Formula  Space group  Case  Method  Remark  Result  lab value
MoWS3Se  -  nanosheet  r²SCAN+rVV10  doubtful  electron affinity 4.3 eV  -
Ge2CO6  C222, #21  -  PBE0@PBE  -  calculated smallest direct gap 6.271 eV  -
ZnCuO2  P-4m2, #115  -  LDA  -  density of states within about 0.4 eV of the Fermi level 0.694 states/eV per atom; spin polarisation near the Fermi level -29.79 %; largest spin moment on one atom 0.418 μB  -
Hg3Cd2ZnS3Te3  Cm, #8  +1% biaxial strain in the (001) plane, other dimensions held  LDA  -  energy relative to the unstrained cell 2.162 meV/atom; mean in-plane stress, positive in tension 1.207 GPa  -
MoWS3Te  P3m1, #156  -  LDA  doubtful: it includes the strain energy of another functional's geometry  formation energy -0.8 eV/atom  -
Na5F3Cl2  R-3m, #166  at 3 GPa  GGA-PBEsol  -  mean electron effective mass 0.51 m_e  -
Mo2ZrHfSi2  Pmc21, #26  +1.6% biaxial strain in the (001) plane, other dimensions held  GGA-PBEsol  -  density of states within about 0.4 eV of the Fermi level 0.483 states/eV per atom; energy relative to the unstrained cell 10.95 meV/atom; mean in-plane stress, positive in tension 6.644 GPa  -
HGaO2  Pnnm, #58  -  r²SCAN+rVV10  doubtful: it includes the strain energy of another functional's geometry  energy relative to the Pmn21 structure 10.75 meV/atom  -
FeBiLaScO6  R3, #146  -  mBJ  -  largest spin moment on one atom 4.108 μB  -
half-Heusler HfPtGe  F-43m  -  GW (G₀W₀@PBE)  -  calculated smallest direct gap 1.743 eV  -
GeSiO4  Cmmm, #65  +2% biaxial strain in the (001) plane  GW (G₀W₀@PBEsol)  -  calculated band gap 5.3 eV  -
HgInAlTe4  I-4  -  HSE  -  calculated band gap 1.7 eV  -
ReZrS2Te2  P-6m2, #187  -  PBE+D3(BJ)  -  volume 22 Å³/atom  -
Cu3SbS3  R3c, #161  -  PET-OMat-S+D3(BJ) (machine-learned potential)  -  formation energy -0.2 eV/atom  Cu3SbS3 (P21/c): formation enthalpy -189.3 kJ/mol (powder, 298 K, EMF with solid electrolyte)
PbCs2Se3  C2/m, #12  -  HSE06@PBE  -  calculated band gap 1.7 eV  -
Hf2BaSrO6  P4/mmm, #123  -  GGA-PBEsol  -  bulk modulus 174 GPa  -
HfSnSi2O8  Pm  +2% biaxial strain in the (001) plane  CHGNet 0.3.0+D3(BJ) (machine-learned potential)  -  volume 10 Å³/atom  -
cubic perovskite CsCdF3  Pm-3m  +3% biaxial strain in the (111) plane, other dimensions held  GGA-PBEsol  doubtful  hole mass (harmonic mean over directions) 1.093 m_e  -
GaIn3Se3S  -  nanosheet  GGA-PBE  -  mean electron effective mass 0.19 m_e  -
FeBiO3  R3m, #160  -  revPBE  doubtful: it includes the strain energy of another functional's geometry  energy relative to the C2/m structure 26.66 meV/atom  -
Heusler InCu2Y  Fm-3m, #225  -  GGA-PBE  -  bulk modulus 84 GPa  -
TiZrO4  P21212, #18  -1.5% biaxial strain in the (010) plane  HSE03  -  calculated band gap 4.0 eV  unstrained TiZrO4 (alloy, Pbcn): band gap 3.65 eV (diffuse reflectance at room temperature)
HfTi2O5  Cm, #8  +2.4% biaxial strain in the (001) plane, other dimensions held  r²SCAN  -  density of states within about 0.4 eV of the Fermi level 0.413 states/eV per atom; energy relative to the unstrained cell 17.76 meV/atom; mean in-plane stress, positive in tension 9.344 GPa  -
TiSiC2  P3m1  -1.6% uniaxial strain along [11-20]  optB88-vdW  -  calculated band gap 0.8 eV  -
Cu2Se  Pn-3m, #224  at 4.5 GPa  r²SCAN  doubtful  hole mass (harmonic mean over directions) 0.636 m_e  Cu2Se (phase not stated) at ambient pressure: hole mass 0.5 m_e (300 K, approximate)
cubic GaAs  -  +2% uniaxial strain along [110]  bond-order (force field)  without LO-TO splitting  highest zone-center phonon frequency 302 cm-1  unstrained GaAs (F-43m): highest zone-centre phonon 268.2 cm⁻¹ (far-infrared ellipsometry)
NbScSr2O6  P4/mmm, #123  -  HSE  -  calculated smallest direct gap 2.132 eV  -
SiWO4  Cmmm, #65  -  SevenNet-0 (machine-learned potential)  -  bulk modulus 233 GPa  -
B32 CdLi  -  -  GGA-PBEsol  -  density of states within about 0.2 eV of the Fermi level 0.326 states/eV per atom; mean Fermi velocity 10.35 10⁵ m/s  -
BiLiBr4  -  nanosheet, -0.5% biaxial strain in its plane  GGA-PBE  -  mean electron effective mass 0.43 m_e  -
Ge2Si5C  Pmm2, #25  +3.6% shear strain between [010] and [001]  GFN1-xTB (tight binding)  -  density of states within about 0.2 eV of the Fermi level 0.038 states/eV per atom; energy relative to the unstrained cell 4.678 meV/atom; shear stress 2.098 GPa  -
Zr3BaO6  R32, #155  -  SevenNet-l3i5 (machine-learned potential)  doubtful: it relaxed to a cell whose proportions differ from the given one's by over 8%; without LO-TO splitting  highest zone-center phonon frequency 616 cm-1  -